Simulation summary

| crystal | space group | case | measured | method | V/N [Å³/atom] |
|---|---|---|---|---|---|
| Mg16Ca7LiF48 | P1 | - | - | r2SCAN0 | 12.7 |
| La2Ir2O7 | Fd-3m | - | - | r²SCAN | 13.1 |
| RbH2N3O9 | P1 | - | - | r2SCAN+rVV10 | 12.7 |
| NiCu8Ca7O16 | Fmm2 | - | - | r2SCAN+U | 11.7 |
| Sn12EuSr3O16 | P-6 | - | - | r2SCANh | 18.1 |
| Zn4Mg5O9 | C2/m | - | - | r²SCAN | 9.5 |
| CaFeHfSb2P6O24 | R3 | - | - | r2SCAN+U | 13.1 |
| Ni3Sc | P-4m2 | - | - | r²SCAN | 12.8 |
| Mo7VPd4N6 | P-6m2 | - | - | r²SCAN | 11.6 |
| Bi2Ti | Fddd | - | - | r²SCAN | 24.3 |
| CaPoO3 | R3c | - | - | r²SCAN | 15.5 |
| CuNi2Si | Fm-3m | - | - | r²SCAN | 10.7 |
| AsPSe3 | P21/c | - | - | r2SCAN+rVV10 | 25.8 |
| Al2MgGeP4 | Pmn21 | - | - | r²SCAN | 21.3 |
| SnPb2HgCa2As2Se2 | R-3m | - | - | r2SCAN+rVV10 | 28.1 |
| Bi2W6Ta7 | P4/mmm | - | - | r²SCAN | 19.5 |
| SrHf7N8 | Fm-3m | - | - | r²SCAN | 12.1 |
| Ta2W3Mo2As2 | I4/mmm | - | - | r2SCAN+rVV10 | 16.3 |
| Ta16CsSi4Te16 | P422 | - | - | r2SCAN+rVV10 | 28.3 |
| MgZnSn2Sb4 | I-42m | - | - | r2SCAN+rVV10 | 32.7 |
| zirconium(IV) selenide (ZrSe2) | Fd-3m | - | - | HSE06 | 26.6 |
| PtCo2NaGeO8 | C2/m | - | - | r²SCAN | 12.4 |
| CuPd2B | Pnma | - | - | r²SCAN | 11.9 |
| Ga6Be2PtIr7 | P4mm | - | - | r²SCAN | 13.2 |
| PaLiO3 | R-3 | - | - | r2SCAN+rVV10 | 13.6 |
| In2Cd2Cu2TlLiS8 | Pmm2 | - | - | r2SCAN+rVV10 | 22.5 |
| Ca2Mg2Zn4As2Te3Se2 | R3m | - | - | r2SCAN+rVV10 | 24.1 |
| La8Pd9Se12 | I-42d | - | - | r²SCAN | 23.2 |
| rutile vanadium(IV) oxide | P42/mnm | spin-unpolarized | VO2 (P42/mnm): volume 9.77 Å³/atom (diffraction) | r²SCAN | 9.6 |
| Na3LiMo6Se8 | P-1 | - | - | r²SCAN | 20.2 |
| CaTi2O4 | Cmcm | - | volume 10.87 Å³/atom (diffraction) | r²SCAN | 10.7 |
| ScCa5S6 | P-3m1 | - | - | r²SCAN | 22.0 |